Computed values

Within DFT-r2SCAN, hexagonal HfRhGa in P-62m is found to have an a of 7.279 Å, a cell length c of 3.238 Å, a ρ of 11.77 g cm⁻³ and an average nearest-neighbour interatomic distance of 2.661 Å. Experiment gives it a = 7.237, c = 3.296 Å (Fe2P type).

Within GW (G₀W₀@r2SCAN), orthorhombic tin(II) bromide (SnBr2) in Pnma (+1.5% strain applied along the [001] axis) is found to have a calculated band gap of 3.57 eV. Measurements on unstrained SnBr2 (Pnma) find a band gap of 3.4 eV (powder, 300 K, diffuse reflectance).

monoclinic La2W2C3 in C2/m was studied in SevenNet-l3i5 (machine-learned potential), where its atomic volume equals 17.3 Å3/atom.

Ga3AlN2As2 in P3m1 was studied in TASK, where its N(E) within ~0.2 eV of EF equals 0.058 states/eV per atom.

orthorhombic tantalum trisulfide (TaS3) in Cmcm was studied in r2SCAN+D3(BJ), where its N(E) within ~0.2 eV of EF equals 0.214 states/eV per atom.

Within MACE-MPA-0 (machine-learned potential), monoclinic CaPdSn in P2_1/c is found to have an atomic volume of 24.2 Å3/atom.

SrZrO3 in R-3 was studied in DFT-HSE06, where its calculated lowest direct band-gap energy E_dir equals 6.431 eV, its Voigt–Reuss–Hill shear modulus equals 53.41 GPa, its VRH Young's modulus equals 140.3 GPa, its C11 equals 240.5 GPa, its C12 equals 122.5 GPa and its C13 equals 70.54 GPa. Experiment gives SrZrO3 (perovskite, Pnma) a Young's modulus of 169.5 GPa (ceramic, pressureless sintered, nanoindentation).

hexagonal Hf3RhFe2Al3 in P-62m was studied in MACE-MPA-0 (machine-learned potential), where its E_form equals -0.56 eV atom⁻¹.

Within PET-MAD-S 1.6 (machine-learned potential), rhombohedral Mg5BeSSe5 in R3 (remark: without LO-TO splitting) is found to have a highest-frequency Γ mode without LO–TO splitting of 444 cm⁻¹.

rhombohedral In7NAs6 in R3m was studied in PET-OMat-S (machine-learned potential), where its lowest optical phonon frequency at Γ (imaginary shown as negative) equals 24.51 cm⁻¹.

monoclinic ordered Sn0.375Ge0.625S in Cm (Cm configuration, 12% heteroatomic pairs) was studied in DFT-PBEsol, where its E_form equals -0.35 eV atom⁻¹.

Within HSEsol, cubic CaLaAuZn in F-43m is found to have a calculated band gap of 0.00 eV.

Within DFT-r2SCAN, PtCu5Al4 in P3m1 (-2.4% biaxial strain in the (0001) plane) is found to have an atomic volume of 13.1 Å3/atom.

Within DFT-HSE06, monoclinic MgAg2MnO4 in P2/m (-2.25% (001) biaxial strain, out-of-plane dimension fixed) is found to have a net magnetization of 0.38 Bohr magnetons per atom.

Within EAM (force field), tetragonal Pt3CuNiAl3 in I4mm (ε_biax = +1% in the (100) plane) is found to have a strain energy of 2.206 meV/atom and a mean in-plane normal stress in the tension-positive convention of 2.455 GPa.

Within DFT-PBEsol, trigonal SrIr2O6 in P-31m is found to have a N(E) within ~0.2 eV of EF of 0.836 states/eV per atom, a spin polarisation near the Fermi level of 12.24 % and a max. atomic spin moment ms of 0.349 Bohr magnetons.

Within DFT-PBEsol, spinel CoNi2O4 in Fd-3m (remark: doubtful) is found to have a net magnetization of 0.14 Bohr magnetons per atom.

Within DFT-PBEsol, tetragonal Al4GaN4As in I-4m2 (uniaxial ε_[001] = +3%, ε⊥ = 0) is found to have a N(E) within ~0.2 eV of EF of 0.144 states/eV per atom, a strain energy of 7.027 meV/atom and a uniaxial stress (+ tensile, − compressive) of 5.898 GPa.

Within DFT-HSE06, monoclinic Sc5Ni in C2/m is found to have a N(E) within ~0.2 eV of EF of 0.893 states/eV per atom.

Within DFT-HSE06, tetragonal Mg7MnO8 in P4/mmm (-1% strain applied along the [110] axis) is found to have a max. atomic spin moment ms of 4.545 Bohr magnetons and a median of the optical transition energies of 14.57 eV.

Within DFT-PBEsol, rhombohedral Ba3Bi2 in R-3c is found to have a C33 of 22.09 GPa, a C44 of 6.51 GPa, a ν (Hill average) of 0.377, a longitudinal wave velocity of the polycrystalline aggregate of 2.339 km s⁻¹, a transverse sound velocity vt of the polycrystalline aggregate of 1.040 km s⁻¹ and a Debye temperature ΘD from the average sound velocity of 93.58 K.

rhombohedral tungsten diboride (WB2) in R-3m was studied in PET-OMat-S (machine-learned potential), where its Voigt–Reuss–Hill shear modulus equals 223.0 GPa, its VRH Young's modulus equals 539.9 GPa, its C11 equals 529.5 GPa, its C12 equals 182.3 GPa, its C13 equals 126.7 GPa and its C33 equals 920.6 GPa.

Within DFT-r2SCAN, tetragonal ordered Hf0.5Zr0.5TiMnRu in P-4m2 (remark: doubtful) is found to have an E_form of -0.38 eV atom⁻¹.

Within PET-OMat-S+D3(BJ) (machine-learned potential), rhombohedral Mg5Hg2Se3Te4 in R3m is found to have an E_form of -0.73 eV atom⁻¹.

Within WC, monoclinic Cu5Ge in C2/m is found to have a N(E) within ~0.2 eV of EF of 0.295 states/eV per atom.

Within DFT (LDA), tetragonal In2GaPBi2 in I-4m2 is found to have a C33 of 71.36 GPa, a C44 of 29.15 GPa, a ν (Hill average) of 0.302, a longitudinal wave velocity of the polycrystalline aggregate of 3.430 km s⁻¹, a transverse sound velocity vt of the polycrystalline aggregate of 1.826 km s⁻¹ and a Debye temperature ΘD from the average sound velocity of 194.7 K.

trigonal VSn2PtSe8 in P3m1 (-1.6% strain applied along the [0001] axis) was studied in r2SCAN+rVV10, where its N(E) within ~0.4 eV of EF equals 0.290 states/eV per atom, its spin polarisation near the Fermi level equals 67.68 % and its max. atomic spin moment ms equals 1.708 Bohr magnetons.

hexagonal Y3InN2 in P6_3/mmc (at 4 gigapascals) was studied in TM, where its N(E) within ~0.4 eV of EF equals 0.372 states/eV per atom.

Within r2SCAN+D3(BJ), tetragonal carbon disulfide (CS2) in P4_2/mnm (+2.25% (001) biaxial strain, out-of-plane dimension fixed) (remark: without LO-TO splitting) is found to have a highest-frequency Γ mode without LO–TO splitting of 1545 cm⁻¹. Measurements on unstrained CS2 (Cmce) find a highest zone-centre phonon of 1530 cm⁻¹ (ATR infrared).

orthorhombic Ni4Ru3Al in Pmmm (ε_biax = -1.5% in the (001) plane) was studied in WC, where its N(E) within ~0.2 eV of EF equals 1.156 states/eV per atom.

monoclinic ordered Hf0.5Ti0.5GeO4 in C2/m was studied in DFT-r2SCAN, where its mean Ti-site bond distance (CN = 6) equals 1.961 Å.

Within DFT-PBEsol, trigonal Ti3C2 in P-3m1 is found to have an atomic volume of 11.8 Å3/atom.